Computed values

Q: What does DFT (r2SCAN) give for Rb2Sr2IrO6 (C2/m)?
A: The volume is 18.6 Å³ per atom.

Q: What does DFT (r2SCAN) give for Mg2Ni2Sn (Immm)?
A: The volume is 16.5 Å³ per atom.

Q: What does r²SCAN+rVV10 give for Rb2AgAmBr6 (C2/m)?
A: The volume is 34.2 Å³ per atom.

Task: estimate the DFT (r2SCAN) result for Ba2Sr3Ge3Si4 (P-62m).
Answer: volume 27.2 Å³ per atom

Q: What does r²SCAN+rVV10 give for KTlBaCl6 (P-31c)?
A: The volume is 32.4 Å³ per atom.

Task: estimate the DFT (r2SCAN) result for beta-silver(I) carbonate.
Answer: volume 12.8 Å³ per atom
In experiments on Ag2CO3 (P21/m), the volume is 12.57 Å³/atom (diffraction).

Task: estimate the DFT (r2SCAN) result for RhIr(BO3)2 (R-3).
Answer: volume 9.1 Å³ per atom

Q: What does r²SCAN+rVV10 give for BiSb4S8 (F-43m)?
A: The volume is 28.0 Å³ per atom.

Q: What does DFT (r2SCAN) give for Sr3MoN4 (C2/c)?
A: The volume is 18.8 Å³ per atom.
In the lab, it shows a volume of 18.70 Å³/atom (293 K, diffraction).

Task: estimate the DFT (r2SCAN) result for SmCo3Ga2 (P6/mmm).
Answer: volume 15.1 Å³ per atom

Task: estimate the r²SCAN+U result for FeAm3O6 (Cmc21).
Answer: volume 14.5 Å³ per atom

Q: What does r²SCAN+rVV10 give for C4H14CdCl4N2 (P21/c)?
A: The volume is 10.5 Å³ per atom.
Experiment gives it a volume of 11.84 Å³/atom (293 K, diffraction).

Task: estimate the DFT (r2SCAN) result for FeNiP6 (C2/m).
Answer: volume 14.4 Å³ per atom

Q: What does DFT (r2SCAN) give for PdPt12In3 (P4/mmm)?
A: The volume is 15.9 Å³ per atom.

Task: estimate the DFT (r2SCAN) result for Mn4Pd5Cu (Pmmm).
Answer: volume 14.4 Å³ per atom

Task: estimate the DFT (r2SCAN) result for Sc2ZrIr3 (P4/mmm).
Answer: volume 17.0 Å³ per atom

Task: estimate the DFT (r2SCAN) result for Ti5Co (Cmcm).
Answer: volume 15.9 Å³ per atom

Task: estimate the DFT (r2SCAN) result for Ba2PdGa3Al4 (P-4m2).
Answer: volume 22.3 Å³ per atom

Task: estimate the DFT (r2SCAN) result for ZrRuPt2 (P4/mmm).
Answer: volume 15.8 Å³ per atom

Q: What does r²SCAN+rVV10 give for Cs2EuAt4 (I4/mmm)?
A: The volume is 57.1 Å³ per atom.

Task: estimate the r²SCAN+U result for KMn3FeO8 (Cm).
Answer: volume 10.8 Å³ per atom

Task: estimate the DFT (r2SCAN) result for Rb3TaCl2F6 (C2/m).
Answer: volume 25.6 Å³ per atom

Task: estimate the r²SCAN+rVV10 result for C12H20Cl2N2OPt (P-1).
Answer: volume 9.2 Å³ per atom

Q: What does DFT (r2SCAN) give for Mn2FeAl (P4mm)?
A: The volume is 13.4 Å³ per atom.